DFT results

formula & symmetry & case & experiment & theory & remark & cell volume per atom [Å^3/atom] \\
\hline
monoclinic BaBiO$_3$ & C2/m & - & volume 16.42 Å³/atom (diffraction) & HSE06 & - & 16 \\
anti-CdI2-type Ti$_2$O & - & - & - & LDA & - & 12 \\
Ir4Sn7Pb & P-43m & - & - & r2SCAN & - & 22 \\
Pt$_2$AuIn & P4/mmm & - & - & HSE06 & - & 17 \\
BaCaS$_2$ & R$\bar{3}$m & under biaxial strain of +1.6% in the (0001) plane & - & r2SCAN & - & 28 \\
Ca$_3$Mg & Pm$\bar{3}$m & - & - & vdW-DF3-opt1 & - & 35 \\
Ba$_3$As$_2$ & P$\bar{3}$m1 & - & - & MACE-MPA-0 (machine-learned potential) & doubtful: it relaxed to a cell whose proportions differ from the given one's by over 8% & 39 \\
WRh2 & Cmcm & - & - & mBEEF & - & 14 \\
LaAu$_5$Zn & I$\bar{4}$m2 & - & - & PBEsol & - & 19 \\
Pt2AuAg3 & P4/mmm & at 3 GPa & - & CHGNet 0.3.0 (machine-learned potential) & - & 17 \\
C2ClNO & P-1 & at 6 GPa & - & PET-OMAD-S+D3(BJ) (machine-learned potential) & - & 12 \\
TaNbPt$_2$S$_6$Se$_2$ & Cm & under biaxial strain of -4.5% in the (001) plane & - & r²SCAN+D3(BJ) & - & 18 \\
Pb$_3$SnSeTe$_3$ & P4/mmm & under biaxial strain of +2% in the (001) plane & - & GAM & - & 38 \\
HfCd & P4/nmm & - & - & HSE06 & - & 22 \\
Ni$_2$AlSi$_2$ & P$\bar{3}$m1 & - & - & rMS-RPBEl & - & 13 \\
NaBiF6 & P312 & - & NaBiF6 (R-3): volume 16.36 Å³/atom (diffraction) & PET-MAD-S 1.6 (machine-learned potential) & - & 15 \\
CsRbLi$_4$BiSb & Pmm2 & under 8 GPa pressure & - & MS2 & - & 24 \\
KGaGeS$_4$ & I$\bar{4}$ & - & - & r²SCAN+D3(BJ) & - & 25 \\
AgSn$_2$ & Fm$\bar{3}$m & under biaxial strain of -1.6% in the (111) plane & - & PET-OMAD-S (machine-learned potential) & - & 25 \\
MgPd2In3 & P6/mmm & - & - & r²SCAN+SOC & - & 21 \\
CsCuSe & Cmcm & +2.4% uniaxial strain along [100] & - & HSE06 & - & 38 \\
Ti$_6$PtIn & Pm$\bar{3}$ & - & - & MS-B86bl & - & 17 \\
LaY$_2$In$_3$ & P4/mmm & - & - & HSE06 & - & 28 \\
Mg$_2$Sc$_2$MoWO$_8$ & C2/m & - & - & PET-OMat-S (machine-learned potential) & not the ground state; doubtful: it relaxed to a cell whose proportions differ from the given one's by over 8% & 13 \\
Be$_2$CuAlTe$_4$ & I$\bar{4}$2m & under 4.5 GPa pressure & - & r²SCAN+SOC & - & 23 \\
Hf$_4$IrAg & P4/mmm & - & - & PBEsol & - & 19 \\
Sn$_2$Sc$_2$Te$_5$ & P$\bar{3}$m1 & - & - & LDA & - & 29 \\
BaYTe2F & P4/mmm & - & - & r2SCAN & - & 32 \\
MgZr$_2$Rh & P4mm & under 3 GPa pressure & - & MACE-MPA-0 (machine-learned potential) & - & 19 \\
YHfCu$_2$ & P4/mmm & - & - & r²SCAN+SOC & - & 19 \\
TaMo$_4$ & I4/m & under biaxial strain of +1.2% in the (001) plane & - & r²SCAN+SOC & - & 16 \\
Cu$_2$PdSn & P4/mmm & - & - & PET-OMAD-S (machine-learned potential) & - & 14 \\